HISS predicts that CaPdRuSi2 (space group I-4m2, No. 119) has a calculated band gap of 0.00 eV. HSE predicts that In3AlAs2Sb2 (space group P3m1, No. 156) has a calculated band gap of 0.00 eV. HSE gives 21R-SiC (+2.4% uniaxial strain parallel to [1-100]) a calculated band gap of 2.56 eV. As measured, unstrained SiC (21R, R3m) has a band gap of 2.86 eV (exciton energy gap, at 4.2 or 6 K). GGA-PBEsol gives delafossite PdCoO2 (space group R-3m, No. 166) (under biaxial strain of +2.4% in the (0001) plane, other dimensions fixed) a calculated band gap of 0.00 eV. Measurements on unstrained PdCoO2 (R-3m) find a band gap of 0 eV (a metal, no gap).